We ran CHGNet 0.3.0 (machine-learned potential) on chromium(III) sulfide (R-3) (+0.8% uniaxial strain along [0001]) and found that its cell volume per atom is 17.6 Å³/atom.

When AuAg2CuIn12 (Pmm2) (at 0.5 GPa) is calculated with PET-MAD-S 1.6 (machine-learned potential), the cell volume per atom is 24.0 Å³/atom.

When TiSSe (P3m1) is calculated with PBE+D3(BJ), the cell volume per atom is 19.7 Å³/atom.

We ran DFT-PBE on TiW3 (P2/m) (+1.5% uniaxial strain along [001]) and found that its cell volume per atom is 16.1 Å³/atom.

When zinc-blende CdS (F-43m) is calculated with DFT-PBEsol, the cell volume per atom is 24.8 Å³/atom. Experimentally, it has a volume of 24.81 Å³/atom (diffraction).

We ran PET-OMat-S (machine-learned potential) on Cr4AlSnC2 (P-6m2) (+1.2% biaxial strain in the (0001) plane) and found that its cell volume per atom is 12.2 Å³/atom.

We ran PET-OMat-S (machine-learned potential) on Zn6SeS2Te3 (P31m) (+0.8% biaxial strain in the (0001) plane) and found that its cell volume per atom is 25.7 Å³/atom.

We ran PBE+D3 on Cd2ZnSTe2 (Imm2) (+2% biaxial strain in the (001) plane) and found that its cell volume per atom is 29.7 Å³/atom.

When Sb2Te3 (R-3m) (+1.5% biaxial strain in the (0001) plane) is calculated with DFT (LDA), the cell volume per atom is 31.8 Å³/atom. As measured, unstrained Sb2Te3 (R-3m) has a volume of 31.24 Å³/atom (diffraction).

When GeSiCSn (P3m1) (+1.6% biaxial strain in the (0001) plane) is calculated with DFT-PBE, the cell volume per atom is 19.6 Å³/atom.

We ran revPBE+D3 on strontium stannate (Imma) and found that its cell volume per atom is 14.0 Å³/atom. In experiments on SrSnO3 (Pnma), the volume is 13.07 Å³/atom (diffraction).

When NiZnInSb (P3m1) is calculated with SevenNet-l3i5 (machine-learned potential), the cell volume per atom is 19.9 Å³/atom.

We ran PET-MAD-S 1.6 (machine-learned potential) on BaCaF2Cl2 (R-3m) and found that its cell volume per atom is 23.7 Å³/atom.

We ran SevenNet-l3i5 (machine-learned potential) on WNbVSi6 (P2) and found that its cell volume per atom is 13.8 Å³/atom.

When WZrS4 (P-6m2) is calculated with PBE+D3(BJ), the cell volume per atom is 19.3 Å³/atom.

When ordered PbS0.25Se0.75 (R-3m) (+2% uniaxial strain along [11-20]) is calculated with SevenNet-0 (machine-learned potential), the cell volume per atom is 29.5 Å³/atom.

When Fe2LuSi2 (I4/mmm) is calculated with rev-vdW-DF2, the cell volume per atom is 14.3 Å³/atom.

When Ta2MnB2 (P4/mbm) is calculated with DFT-PBE, the cell volume per atom is 11.3 Å³/atom.

We ran vdW-DF-C09 on Hg4SnSe4Te (R3m) and found that its cell volume per atom is 24.6 Å³/atom.

We ran GFN1-xTB (tight binding) on ordered InSb0.25As0.75 (P-43m) and found that its cell volume per atom is 29.7 Å³/atom.

We ran DFT-PBE on AuHgGe8 (C222) and found that its cell volume per atom is 20.5 Å³/atom.

We ran LAK on WAg (Pm-3m) and found that its cell volume per atom is 17.0 Å³/atom.

We ran AM05 on ordered NiIn1.5Al0.5 (Cmmm) and found that its cell volume per atom is 18.1 Å³/atom.

When hcp Fe (P63/mmc) is calculated with DFT-PBE, the cell volume per atom is 10.2 Å³/atom. When Fe (Im-3m) is measured, the volume is 11.70 Å³/atom (8 K, diffraction).